DFT results

Q: What does HSE06+D3 give for orthorhombic cesium metavanadate (CsVO3) (space group Pbcm)?
A: The volume per atom is 18.6 Å³ per atom.
As measured, CsVO3 (Pbcm) has a volume of 19.11 Å³/atom (diffraction).